Calculated properties

B2 CoTi (space group Pm3̄m), (110) plane strained biaxially by +2%; r²SCAN; cell volume per atom 13.7 Å³ per atom
Ti2NiAl3 (space group R-3m); r²SCAN; cell volume per atom 14.7 Å³ per atom
Al₂B (space group R3̄m); BLYP; cell volume per atom 13.4 Å³ per atom
Mo₂LaSi₂C (space group P4/mmm), +2.4% [110] uniaxial strain; r²SCAN; cell volume per atom 16.6 Å³ per atom
InPtHfLi (space group F4̄3m); LAK; cell volume per atom 17.5 Å³ per atom
ordered Sn₀.₁₂₅Si₀.₈₇₅ (space group Cm); GFN1-xTB (tight binding); cell volume per atom 22.9 Å³ per atom
LiZn2GaMg (space group I-4m2); r2SCAN+SOC; cell volume per atom 18.8 Å³ per atom
Mg₃BN₃ (space group P4/mmm), under an applied pressure of 15 GPa; GGA-PBEsol; cell volume per atom 9.6 Å³ per atom; vs observed: Mg3BN3 (P63/mmc) at ambient pressure: volume 12.46 Å³/atom (diffraction)
wurtzite BeS (space group P6₃mc), (112̄0) plane strained biaxially by +0.75%; GGA-PBEsol; cell volume per atom 14.3 Å³ per atom
Hg₃MgSe₃Te (space group P3m1); AM05; cell volume per atom 30.4 Å³ per atom
Zn₃Hg₄Se₂Te₅ (space group R3m), (112̄0) plane strained biaxially by +2.4%; r²SCAN; cell volume per atom 31.6 Å³ per atom
Sn₄SSeTe₂ (space group Pm); rVV10; cell volume per atom 31.1 Å³ per atom
Hf₃MgO₄ (space group Pm3̄m); HSE; cell volume per atom 11.5 Å³ per atom
SnCuLaS₃ (space group P2₁/m), (001) plane strained biaxially by -2%; r²SCAN (remark: doubtful: it relaxed to a cell whose proportions differ from the given one's by over 8%); cell volume per atom 24.4 Å³ per atom
AuCaSrSb (space group F4̄3m), -0.75% [100] uniaxial strain; GGA-PBEsol; cell volume per atom 27.2 Å³ per atom
CsICl₂ (space group R3̄m); MS0; cell volume per atom 37.4 Å³ per atom; vs observed: volume 35.27 Å³/atom (diffraction)